crystal & space group & case & functional & cell volume per atom [Å³/atom] & measured \\
\hline
orthorhombic Au4CoIn2Sn & Pmm2, No. 25 & - & r²SCAN & 20 & - \\
orthorhombic NdCoGa4 & Cmcm, No. 63 & - & GGA-PBE & 18 & - \\
titanium nitride (TiN) & - & -1% equibiaxial strain in (110) & MEAM (force field) & 9 & unstrained TiN (Fm-3m): volume = 9.51 Å³/atom (diffraction) \\
trigonal W2SeTe3 & P-3m1, No. 164 & - & r2SCAN+D3(BJ) & 24 & - \\